compound & space group & case & theory & V/N [Å3/atom] & measured \\
\hline
Ru3 Ta4 W1 & P4/mmm, tetragonal & - & mBEEF & 15.6 & - \\
LuTaO4 & I41/a & - & r²SCAN & 11.9 & LuTaO4 (P2/c): volume = 11.92 Å³/atom (diffraction) \\
Cu2 Fr1 Rb1 Te2 & C2/m, monoclinic & - & PET-MAD-S 1.6 (machine-learned potential) & 32.7 & - \\
RbKPtF6 & P312 & - & r²SCAN & 20.3 & - \\
W3Zn2CdAl6 & Fmmm & - & r²SCAN & 15.1 & - \\
Ga4SbPBi2 & I-4 & - & HSE06 & 27.8 & - \\
Ag3 Ti1 & P63/mmc, hexagonal & (0001) biaxial strain, ε = +2% & PBEsol & 17.1 & - \\
Ag1 Al2 Au1 O4 & P-6m2, hexagonal & under uniaxial strain of +2% in the [0001] direction & PBEsol+D3 & 11.1 & - \\
Ge1 In2 Te1 & I-42d, tetragonal & (001) biaxial strain, ε = -1.6% & PBEsol & 31.8 & - \\
Bi3 K4 Pb2 Sb1 & Cm, monoclinic & - & HSE06 & 43.9 & - \\
C1 Ge2 Si1 Sn4 & Amm2, orthorhombic & under uniaxial strain of -0.8% in the [100] direction & HSE06 & 24.8 & - \\
Al2 Li1 Sc3 & P4/mmm, tetragonal & - & PBE0 & 19.8 & - \\